DFT results

alpha-Si3N4 (space group P31c) by MACE-MPA-0 (machine-learned potential) → volume per atom 10.6 Å³/atom; vs measured: volume 10.49 Å³/atom (diffraction)
cubic perovskite BaFeO3, NM calculation by r²SCAN → volume per atom 11.7 Å³/atom; vs measured: BaFeO3 (R3m): volume 13.08 Å³/atom (293 K, diffraction)